Simulation summary

Compound  Symmetry  Case  Functional  Remark  Result  experimental value
hexagonal TiAuAl  #194  -  LDA  -  density of states within about 0.2 eV of the Fermi level 0.947 states/eV per atom  -
BaBi2O4  R-3m  -  HSE12  -  calculated band gap 2.34 eV  -
rhombohedral ordered InP0.75Sb0.25  #160  -  HSE06  -  calculated band gap 0.00 eV  -
hexagonal Au5Si  #189  -  PBEsol  -  energy of formation 0.05 eV per atom  -
orthorhombic Cd4S2SeTe  #38  -  LDA  -  energy of formation -0.54 eV per atom  -
tetragonal HfZrZnIn  #99  -  HSE06  -  calculated band gap 0.00 eV  -
hexagonal TiRuAl  #189  -  LDA  -  density of states within about 0.2 eV of the Fermi level 0.895 states/eV per atom  -
ZrWCoSi2  I-4m2  +3% biaxial strain in the (110) plane, other dimensions held  SevenNet-l3i5 (machine-learned potential)  -  lowest optical phonon at the zone centre (negative if imaginary) -57.14 cm⁻¹  -
ScZn2  P6/mmm  -  LDA  -  energy of formation -0.40 eV per atom  -
tetragonal ScPt5Si  #123  -  PBEsol  -  elastic constant C33 351.5 GPa; elastic constant C44 94.39 GPa; Poisson's ratio (Hill average) 0.313; longitudinal speed of sound in a polycrystal 4.718 km/s; transverse speed of sound in a polycrystal 2.459 km/s; elastic Debye temperature 329.3 K  -
orthorhombic Zr2VB4  #71  +2.4% equibiaxial strain in (001)  PBEsol  -  lowest optical phonon at the zone centre (negative if imaginary) 175.8 cm⁻¹  -
orthorhombic Ti3GaB  #63  -  HSE12  -  density of states within about 0.4 eV of the Fermi level 0.413 states/eV per atom  -
tetragonal Cu2CdCl4  #111  -  r2SCAN  doubtful  static permittivity 7.5  -
BaSrNi2Si2  Imma  -  HSE06  -  bulk modulus 23 GPa  -
In2TeS  R3m  -  r2SCAN  without LO-TO splitting  top optical phonon 171 cm⁻¹  -
monoclinic ordered Ga0.25Al0.75N  #6  -  WC  -  calculated smallest direct gap 3.510 eV  Ga0.25Al0.75N (alloy, P63mc): band gap = 5.2 eV (film, doped, 295 K, photoluminescence)